{"formula": "B2PAs", "sg": "Cm", "case": "neutral point defect As_P, +1.2% equibiaxial strain in (10-10) ∥ cubic {211}, supercell size: 36 atoms", "xc": "HSE06", "calculated largest Eg near the Fermi energy [eV]": 1.603, "calculated energy separation between the highest filled and lowest empty states [eV]": 1.603}
{"formula": "Cd5SSe4", "sg": "I-4", "xc": "HSE06", "calculated largest Eg near the Fermi energy [eV]": 1.593, "calculated energy separation between the highest filled and lowest empty states [eV]": 1.593}
{"formula": "barium indium oxide (Ba2In2O5)", "sg": "Pmm2", "xc": "DD-RSH-CAM", "calculated largest Eg near the Fermi energy [eV]": 2.631, "calculated energy separation between the highest filled and lowest empty states [eV]": 2.631, "lab value": "Ba2In2O5 (Ima2): optical gap 2.94 eV (at an unstated temperature, by diffuse reflectance spectroscopy, on a polycrystal)"}
{"formula": "Bi2InO4F", "sg": "C2/m", "case": "neutral O interstitial, 24-atom cell", "xc": "PBEsol", "calculated largest Eg near the Fermi energy [eV]": 2.117, "calculated energy separation between the highest filled and lowest empty states [eV]": 2.117}
{"formula": "K2NiF4-type C2S", "sg": "I4/mmm", "case": "point defect Mg_Ca, 1 in every 10 substituted", "xc": "PBEsol", "calculated largest Eg near the Fermi energy [eV]": 4.424, "calculated energy separation between the highest filled and lowest empty states [eV]": 4.424}
{"formula": "Ti2Si3C5", "sg": "I-4m2", "case": "point defect Hf_Ti, 1 in every 10 substituted", "xc": "DD-r²SCANH", "calculated largest Eg near the Fermi energy [eV]": 0.980, "calculated energy separation between the highest filled and lowest empty states [eV]": 0.980}
{"formula": "SnSi4", "sg": "I-4m2", "case": "neutral point defect Si_Sn, periodic cell with 30 atoms", "xc": "HSE06", "calculated largest Eg near the Fermi energy [eV]": 0.744, "calculated energy separation between the highest filled and lowest empty states [eV]": 0.744}
{"formula": "NaGeP", "sg": "P63mc", "case": "neutral point defect H_i, periodic cell with 24 atoms", "xc": "LDA", "calculated largest Eg near the Fermi energy [eV]": 0.488, "calculated energy separation between the highest filled and lowest empty states [eV]": 0.000}
{"formula": "ReIn6O12", "sg": "R-3", "xc": "HSE06", "calculated largest Eg near the Fermi energy [eV]": 2.029, "calculated energy separation between the highest filled and lowest empty states [eV]": 1.260, "largest on-site spin moment [μB]": 0.538}
{"formula": "MgCaSrPAs", "sg": "Cmc21", "xc": "PBE0", "calculated largest Eg near the Fermi energy [eV]": 2.525, "calculated energy separation between the highest filled and lowest empty states [eV]": 2.525}
{"formula": "AgNCO", "sg": "Cmcm", "case": "neutral point defect V_N, periodic cell with 32 atoms", "xc": "DD-r²SCANH", "calculated largest Eg near the Fermi energy [eV]": 2.196, "calculated energy separation between the highest filled and lowest empty states [eV]": 1.659, "net spin magnetization integrated over the cell [μB]": 1, "largest on-site spin moment [μB]": 0.173, "lab value": "undoped AgNCO (Cmcm): optical gap 4.0 eV (optical)"}
{"formula": "GaInN2", "sg": "Cc", "xc": "r²SCAN+D4", "calculated largest Eg near the Fermi energy [eV]": 0.901, "calculated energy separation between the highest filled and lowest empty states [eV]": 0.901, "lab value": "In0.5Ga0.5N (alloy, wurtzite, P63mc): band gap 1.75 eV (film, 295 K, optical absorption)"}
{"formula": "rhombohedral β-CuCNS", "case": "point defect Te_N, 1 in every 13 substituted", "xc": "HSE06", "calculated largest Eg near the Fermi energy [eV]": 1.154, "net spin magnetization integrated over the cell [μB]": 1, "largest on-site spin moment [μB]": 0.357, "lab value": "undoped CuCNS (beta, hexagonal (rhombohedral), R3m): band gap 3.6 eV (powder, UV-visible absorption)"}
{"formula": "HfGa2Cd3O8", "sg": "P1", "case": "point defect Cu_Cd (site 3 of 3), 1 in every 6 substituted", "xc": "HISS", "calculated largest Eg near the Fermi energy [eV]": 3.633, "calculated energy separation between the highest filled and lowest empty states [eV]": 3.633, "net spin magnetization integrated over the cell [μB]": 1, "largest on-site spin moment [μB]": 0.809}
{"formula": "MoSSe", "sg": "P3m1", "xc": "LDA", "calculated largest Eg near the Fermi energy [eV]": 0.524, "calculated energy separation between the highest filled and lowest empty states [eV]": 0.524, "lab value": "MoSSe (Janus 1H monolayer, P3m1): optical gap 1.75 eV (monolayer, 77 K, photoluminescence)"}
{"formula": "Ca2Nb2O7", "sg": "Fd-3m", "case": "Er substituting for Nb, 1 in 8", "xc": "PBEsol", "calculated largest Eg near the Fermi energy [eV]": 2.240, "calculated energy separation between the highest filled and lowest empty states [eV]": 0.000, "lab value": "undoped Ca2Nb2O7 (phase not stated): band gap 4.3 eV (powder)"}
{"formula": "Ga2Al3N2P3", "sg": "P1", "case": "neutral P vacancy (site 1 of 3), 30-atom cell", "xc": "HISS", "calculated largest Eg near the Fermi energy [eV]": 0.539, "calculated energy separation between the highest filled and lowest empty states [eV]": 0.539, "net spin magnetization integrated over the cell [μB]": 1, "largest on-site spin moment [μB]": 0.150}
{"formula": "gadolinium sesquichloride (Gd2Cl3)", "sg": "C2/m", "case": "neutral point defect Gd_i, periodic cell with 30 atoms", "xc": "HSE06", "remark": "doubtful: the run may have ended in a false, metastable or unconverged electronic or spin state", "calculated largest Eg near the Fermi energy [eV]": 0.557, "net spin magnetization integrated over the cell [μB]": 92, "largest on-site spin moment [μB]": 7.112, "lab value": "undoped Gd2Cl3 (C2/m): band gap 0.85 eV (electrical measurements)"}
{"formula": "Ni3Mg5O8", "sg": "R-3m", "case": "neutral point defect V_O (next to 4 Mg and 2 Ni), periodic cell with 32 atoms", "xc": "HSE06", "remark": "doubtful: the moment doesn't fit the electron count, so bands are partly filled on this k-mesh", "calculated largest Eg near the Fermi energy [eV]": 1.404, "calculated energy separation between the highest filled and lowest empty states [eV]": 0.000, "net spin magnetization integrated over the cell [μB]": 10.5, "largest on-site spin moment [μB]": 1.704}
{"formula": "half-Heusler IrNbGe", "xc": "GAM", "calculated largest Eg near the Fermi energy [eV]": 0.488, "calculated energy separation between the highest filled and lowest empty states [eV]": 0.488}
{"formula": "Ga4Al2P3Sb3", "sg": "P3m1", "xc": "HSE06", "calculated largest Eg near the Fermi energy [eV]": 0.220, "calculated energy separation between the highest filled and lowest empty states [eV]": 0.220}
{"formula": "VRb2F2Cl4", "sg": "C2/m", "xc": "HSEsol", "calculated largest Eg near the Fermi energy [eV]": 2.973, "calculated energy separation between the highest filled and lowest empty states [eV]": 2.973, "largest on-site spin moment [μB]": 0.817}
{"formula": "H4MnPO5F", "sg": "P-1", "case": "neutral point defect V_H (site 4 of 4), periodic cell with 24 atoms", "xc": "HSE06", "remark": "doubtful", "calculated largest Eg near the Fermi energy [eV]": 2.283}
{"formula": "SnGa2In2O8", "sg": "C2/m", "case": "neutral point defect Sn_In, periodic cell with 39 atoms", "xc": "HSE06", "calculated largest Eg near the Fermi energy [eV]": 2.901, "calculated energy separation between the highest filled and lowest empty states [eV]": 0.000}